{"formula": "HfTaNbC₃", "sg": "P3̄m1, trigonal", "xc": "PET-OMat-S (machine-learned potential)", "remark": "without LO-TO splitting", "ω_max(Γ) [cm-1]": 685}
{"formula": "SnTeS₄", "sg": "P2/m, monoclinic", "xc": "BEEF-vdW", "remark": "without LO-TO splitting", "ω_max(Γ) [cm-1]": 316}
{"formula": "BaPbWO₆", "sg": "P312, trigonal", "xc": "HSE", "remark": "without LO-TO splitting", "ω_max(Γ) [cm-1]": 788}
{"formula": "Mg₂LaAgF₈", "sg": "I4/mmm, tetragonal", "xc": "GGA-PBEsol", "remark": "without LO-TO splitting", "ω_max(Γ) [cm-1]": 454}
{"formula": "Zr3In", "sg": "P63/mmc", "xc": "PET-OMAD-S (machine-learned potential)", "remark": "without LO-TO splitting", "ω_max(Γ) [cm-1]": 193}
{"formula": "Ba₄SiGeO₈", "sg": "Pmn2₁, orthorhombic", "xc": "rigid-ion Morse (force field)", "remark": "without LO-TO splitting", "ω_max(Γ) [cm-1]": 903}
{"formula": "IrSiGe", "sg": "Pmn21", "xc": "r²SCAN", "remark": "without LO-TO splitting", "ω_max(Γ) [cm-1]": 444}
{"formula": "Sc4PdNi2Cu", "sg": "R-3m", "case": "+1% biaxial strain in the (10-10) plane, other dimensions held", "xc": "MACE-MPA-0 (machine-learned potential)", "remark": "without LO-TO splitting", "ω_max(Γ) [cm-1]": 203}
{"formula": "Li2RaGeSe4", "sg": "I-42m", "case": "-1.6% biaxial strain in the (001) plane", "xc": "PET-MAD-S 1.6 (machine-learned potential)", "remark": "without LO-TO splitting", "ω_max(Γ) [cm-1]": 299}
{"formula": "CaMg₂P₂O₈", "sg": "P3̄, trigonal", "xc": "GGA-PBEsol", "remark": "without LO-TO splitting", "ω_max(Γ) [cm-1]": 1173}
{"formula": "ordered Ba₀.₅Sr₀.₂₅Ca₀.₂₅", "sg": "F4̄3m, cubic", "xc": "GGA-PBEsol", "remark": "without LO-TO splitting", "ω_max(Γ) [cm-1]": 113}
{"formula": "Cd₅Cu", "sg": "P4/mmm, tetragonal", "xc": "PET-OMAD-S (machine-learned potential)", "remark": "without LO-TO splitting", "ω_max(Γ) [cm-1]": 162}
{"formula": "BaNiZnF₆", "sg": "P312, trigonal", "xc": "r²SCAN", "remark": "without LO-TO splitting", "ω_max(Γ) [cm-1]": 451}
{"formula": "Sr₂Ag", "sg": "Pnnm, orthorhombic", "case": "at 1 GPa", "xc": "r²SCAN", "remark": "without LO-TO splitting", "ω_max(Γ) [cm-1]": 134}
{"formula": "SrMoF₆", "sg": "C2/m, monoclinic", "xc": "r²SCAN", "remark": "doubtful: it relaxed to a cell whose proportions differ from the given one's by over 8%; without LO-TO splitting", "ω_max(Γ) [cm-1]": 625}
{"formula": "In₅Sn", "sg": "C2/m, monoclinic", "xc": "SevenNet-l3i5 (machine-learned potential)", "remark": "without LO-TO splitting", "ω_max(Γ) [cm-1]": 80}
{"formula": "GeSe", "sg": "R-3m", "case": "on the lattice of GeTe", "lab value": "unstrained GeSe (gamma, hexagonal layered, P63mc): highest zone-centre phonon = 269 cm⁻¹ (Raman spectroscopy)", "xc": "r2SCAN+rVV10", "remark": "without LO-TO splitting", "ω_max(Γ) [cm-1]": 221}
{"formula": "Ge₄SSeTe₂", "sg": "R3m, rhombohedral", "case": "at 1.5 GPa", "xc": "r²SCAN", "remark": "without LO-TO splitting", "ω_max(Γ) [cm-1]": 239}
{"formula": "MoNbCSn", "sg": "P3̄m1, trigonal", "xc": "PET-MAD-S 1.6 (machine-learned potential)", "remark": "without LO-TO splitting", "ω_max(Γ) [cm-1]": 568}
{"formula": "RhCo7", "sg": "Fm-3m", "xc": "r²SCAN", "remark": "without LO-TO splitting", "ω_max(Γ) [cm-1]": 285}
{"formula": "MgAgSe₂O₆", "sg": "C2/m, monoclinic", "case": "+2.4% uniaxial strain along [100]", "xc": "r²SCAN", "remark": "without LO-TO splitting", "ω_max(Γ) [cm-1]": 921}
{"formula": "ordered CaSe₀.₂₅Te₀.₇₅", "sg": "Cmmm, orthorhombic", "case": "-1.5% uniaxial strain along [010]", "xc": "r²SCAN", "remark": "without LO-TO splitting", "ω_max(Γ) [cm-1]": 245}
{"formula": "Pb₃GeS₄", "sg": "Amm2, orthorhombic", "case": "on the lattice of Pb3SnS4", "xc": "r²SCAN", "remark": "without LO-TO splitting", "ω_max(Γ) [cm-1]": 311}
{"formula": "Cr₂Co", "sg": "Fd3̄m, cubic", "case": "-1.5% biaxial strain in the (111) plane, other dimensions held", "xc": "MEAM (force field)", "remark": "without LO-TO splitting", "ω_max(Γ) [cm-1]": 826}
{"formula": "ordered Sn₀.₃Si₀.₇", "sg": "I4̄m2, tetragonal", "case": "-3% uniaxial strain along [110]", "xc": "SevenNet-l3i5 (machine-learned potential)", "remark": "without LO-TO splitting", "ω_max(Γ) [cm-1]": 437}
{"formula": "NaHSe", "sg": "Amm2", "xc": "rev-vdW-DF2", "remark": "without LO-TO splitting", "ω_max(Γ) [cm-1]": 2220}
{"formula": "In3AlAs4", "sg": "P3m1", "case": "+1.5% biaxial strain in the (0001) plane", "xc": "GGA-PBEsol", "remark": "without LO-TO splitting", "ω_max(Γ) [cm-1]": 339}
{"formula": "Pt₂Si", "sg": "I4/mmm, tetragonal", "case": "-1.2% biaxial strain in the (100) plane", "xc": "GGA-PBEsol", "remark": "without LO-TO splitting", "ω_max(Γ) [cm-1]": 348}
{"formula": "BaRu2Sn2", "sg": "I4/mmm", "xc": "SevenNet-l3i5 (machine-learned potential)", "remark": "without LO-TO splitting", "ω_max(Γ) [cm-1]": 201}
{"formula": "MnFe₇", "sg": "Fm3̄m, cubic", "case": "on the lattice of MnNi7", "xc": "HSE03", "remark": "without LO-TO splitting", "ω_max(Γ) [cm-1]": 397}
{"formula": "Na₂CdGeSe₄", "sg": "I4̄2m, tetragonal", "xc": "r²SCAN", "remark": "without LO-TO splitting", "ω_max(Γ) [cm-1]": 278}
{"formula": "Ca2La4Mn2ON", "sg": "I4/mmm", "xc": "r²SCAN", "remark": "without LO-TO splitting", "ω_max(Γ) [cm-1]": 364}